First-principles data

Q: What does r²SCAN give for GdZrO4 (P21/c)?
A: The largest atomic moment is 6.81 μB, the magnetisation is 0.00 T and the lead of parallel spins over the best other order is -1 meV per magnetic atom.

Task: estimate the r²SCAN+U result for TiNb2O5 (P-1) (remark: the magnetic order is undecided).
Answer: largest atomic moment 0.59 μB, magnetisation 0.06 T and lead of parallel spins over the best other order 0.0 meV per magnetic atom

Q: What does r²SCAN+rVV10 give for AuMnTiP (P4/mmm) (remark: the magnetic order is undecided)?
A: The largest atomic moment is 2.17 μB, the magnetisation is 0.37 T, the size of the spin polarisation at Fermi level is 33 % and the lead of parallel spins over the best other order is 2 meV per magnetic atom.

Task: estimate the r²SCAN+U result for CdCuO2 (Pmma).
Answer: largest atomic moment 0.59 μB, magnetisation 0.00 T and lead of parallel spins over the best other order -127.3 meV per magnetic atom

Q: What does r²SCAN+U give for V3MgSi2O8 (Cmcm)?
A: The largest atomic moment is 2.15 μB, the magnetisation is 0.00 T and the lead of parallel spins over the best other order is -290 meV per magnetic atom.

Task: estimate the r²SCAN+U result for V12La11O36 (P1).
Answer: largest atomic moment 1.48 μB, magnetisation 0.00 T and lead of parallel spins over the best other order -10 meV per magnetic atom

Q: What does r²SCAN+U give for TiMn2O6 (P42/mnm)?
A: The largest atomic moment is 2.53 μB, the magnetisation is 0.00 T and the lead of parallel spins over the best other order is -14 meV per magnetic atom.

Q: What does r²SCAN give for Li20Ni6N9 (P-62m) (remark: the magnetic order is undecided)?
A: The largest atomic moment is 0.81 μB, the magnetisation is 0.00 T, the size of the spin polarisation at Fermi level is 0.00 % and the lead of parallel spins over the best other order is -23 meV per magnetic atom.

Task: estimate the r²SCAN result for NaVS2 (I-42d).
Answer: largest atomic moment 1.72 μB, magnetisation 0.25 T, size of the spin polarisation at Fermi level 100 % and lead of parallel spins over the best other order 30 meV per magnetic atom

Q: What does r²SCAN give for LaCmAu2 (C2/m)?
A: The largest atomic moment is 6.92 μB, the magnetisation is 0.00 T, the size of the spin polarisation at Fermi level is 0.00 % and the lead of parallel spins over the best other order is -26 meV per magnetic atom.

Task: estimate the r²SCAN result for CuSiO3 (Pnma).
Answer: largest atomic moment 0.68 μB, magnetisation 0.00 T and lead of parallel spins over the best other order -25 meV per magnetic atom

Q: What does r²SCAN give for MnGaB (Pmmm)?
A: The largest atomic moment is 3.58 μB, the magnetisation is 0.00 T, the size of the spin polarisation at Fermi level is 0.00 % and the lead of parallel spins over the best other order is -39 meV per magnetic atom.

Q: What does r²SCAN give for Fe8Mo4Dy (I4/mmm) (remark: 4f moments left out)?
A: The largest atomic moment is 2.80 μB, the magnetisation is 1.13 T, the size of the spin polarisation at Fermi level is 11 % and the lead of parallel spins over the best other order is 111 meV per magnetic atom.

Q: What does r²SCAN+U give for RbAgNiF6 (F-43m)?
A: The largest atomic moment is 1.48 μB and the magnetisation is 0.00 T.

Q: What does r²SCAN give for NbRuSr2O6 (I4122) (remark: the magnetic order is undecided)?
A: The largest atomic moment is 0.61 μB, the magnetisation is 0.09 T, the size of the spin polarisation at Fermi level is 100 % and the lead of parallel spins over the best other order is 2.2 meV per magnetic atom.

Q: What does r²SCAN give for IrVO3 (P-31m) (remark: the magnetic order is undecided)?
A: The largest atomic moment is 0.67 μB, the magnetisation is 0.11 T, the size of the spin polarisation at Fermi level is 76 % and the lead of parallel spins over the best other order is 4 meV per magnetic atom.

Q: What does r²SCAN+U give for MnLa2SrO6 (Cmcm)?
A: The largest atomic moment is 2.57 μB, the magnetisation is 0.00 T and the lead of parallel spins over the best other order is -44.1 meV per magnetic atom.

Q: What does r²SCAN give for Ir2CaO5 (P2/m) (remark: the magnetic order is undecided)?
A: The largest atomic moment is 0.12 μB, the magnetisation is 0.00 T, the size of the spin polarisation at Fermi level is 1 % and the lead of parallel spins over the best other order is 0.0 meV per magnetic atom.

When Fe2LuO4 (R-3m) is measured, the net moment is 0.414 μB/atom (a saturated moment, from the magnetisation).
Q: What does r²SCAN+U give for Fe2LuO4 (P2/m)?
A: The largest atomic moment is 3.85 μB, the magnetisation is 0.00 T and the lead of parallel spins over the best other order is -86 meV per magnetic atom.

Task: estimate the r²SCAN result for Os4CoTa2ScB2 (P4/mbm) (remark: the magnetic order is undecided).
Answer: largest atomic moment 0.64 μB, magnetisation 0.00 T, size of the spin polarisation at Fermi level 0.00 % and lead of parallel spins over the best other order -0.2 meV per magnetic atom

Task: estimate the r²SCAN result for Th2MnCoC2H2 (P42/mnm).
Answer: largest atomic moment 1.79 μB

Q: What does r²SCAN give for Sc2Fe2Ba3Si2O5 (I4/mmm)?
A: The largest atomic moment is 2.45 μB, the magnetisation is 0.00 T, the size of the spin polarisation at Fermi level is 0.00 % and the lead of parallel spins over the best other order is -76 meV per magnetic atom.

Task: estimate the r²SCAN+rVV10 result for HfNiBeS4 (P3m1).
Answer: largest atomic moment 0.98 μB, magnetisation 0.00 T, size of the spin polarisation at Fermi level 0.00 % and lead of parallel spins over the best other order -28 meV per magnetic atom

Task: estimate the r²SCAN+U+rVV10 result for VAsO4F (P212121).
Answer: largest atomic moment 0.73 μB, magnetisation 0.12 T and lead of parallel spins over the best other order 1 meV per magnetic atom

Q: What does r²SCAN give for ZnCr2Ge (F-43m)?
A: The largest atomic moment is 3.31 μB, the magnetisation is 0.04 T, the size of the spin polarisation at Fermi level is 29 % and the lead of parallel spins over the best other order is -576 meV per magnetic atom.

Q: What does r²SCAN give for V2CuSn (P4mm)?
A: The largest atomic moment is 1.80 μB, the magnetisation is 0.00 T and the size of the spin polarisation at Fermi level is 0.00 %.

Task: estimate the r²SCAN result for Fe4LiN4 (P-4).
Answer: largest atomic moment 3.00 μB, magnetisation 0.00 T, size of the spin polarisation at Fermi level 0.00 % and lead of parallel spins over the best other order -373 meV per magnetic atom

Q: What does r²SCAN+rVV10 give for TaAuSe (Cc) (remark: the magnetic order is undecided)?
A: The largest atomic moment is 0.42 μB, the magnetisation is 0.04 T, the size of the spin polarisation at Fermi level is 12 % and the lead of parallel spins over the best other order is 1 meV per magnetic atom.

Task: estimate the r²SCAN+rVV10 result for Au3V2P3 (P21/m).
Answer: largest atomic moment 0.84 μB, magnetisation 0.00 T, size of the spin polarisation at Fermi level 0.00 % and lead of parallel spins over the best other order -9 meV per magnetic atom

Q: What does r²SCAN give for Nb5Cr2O4 (I4/mmm)?
A: The largest atomic moment is 0.43 μB, the magnetisation is 0.06 T, the size of the spin polarisation at Fermi level is 12 % and the lead of parallel spins over the best other order is 6 meV per magnetic atom.

Q: What does r²SCAN+rVV10 give for PdCo6Mg4As6 (Im-3m)?
A: The largest atomic moment is 0.94 μB, the magnetisation is 0.04 T, the size of the spin polarisation at Fermi level is 13 % and the lead of parallel spins over the best other order is -20 meV per magnetic atom.

Q: What does r²SCAN give for MnFeRu4Sn2 (P4/mmm)?
A: The largest atomic moment is 3.67 μB, the magnetisation is 0.00 T, the size of the spin polarisation at Fermi level is 0.00 % and the lead of parallel spins over the best other order is -12 meV per magnetic atom.